crystal	space group	observed	functional	computed band gap [eV]
orthorhombic Fe₂Rh₃Pd₂	Cmmm, no. 65	-	r2SCAN meta-GGA	0.0
cubic strontium hexafluoroplumbate(IV)	Fm3̄m, no. 225	-	HSE06 hybrid DFT	6.0
CaLa2Bi3	Immm	-	r²SCAN+rVV10	0.0
tetragonal Na₃O(NO₂)	I4cm, no. 108	-	r2SCAN meta-GGA	1.2
gurimite (barium orthovanadate)	-	band gap 3.8 eV (powder, diffuse reflectance)	HSE06 hybrid DFT	5.4
KAu(SO4)2	C2/c	-	r2SCAN meta-GGA	1.9
rhombohedral CaLa₂MnO₆	R3̄, no. 148	-	HSE06 hybrid DFT	4.2
NiSnF4	P-1	-	HSE06 hybrid DFT	4.3
monoclinic Co₄(C₂O₄)(PO₄)₂·2H₂O	P2₁/c, no. 14	-	r²SCAN+U+rVV10	3.2
rhombohedral BaAg₂Au	R3m, no. 160	-	r2SCAN meta-GGA	0.0
Rb3Pb2PuS6	C2/m	-	HSE06 hybrid DFT	0.6
trigonal PdCr₂Te₆	P3̄1m, no. 162	-	HSE06 hybrid DFT	0.0
monoclinic potassamide	P2₁/m, no. 11	-	HSE06 hybrid DFT	3.7
tetragonal Ba₆As₃O₂	I4/mmm, no. 139	-	r²SCAN+rVV10	0.0
monoclinic BaPt₂Sb₂	C2/m, no. 12	BaPt2Sb2 (CaBe2Ge2 type, P4/nmm): band gap 0 eV (a metal, no gap)	HSE06 hybrid DFT	0.0
monoclinic Ra₂Cu₂NpS₅	C2/m, no. 12	-	HSE06 hybrid DFT	1.6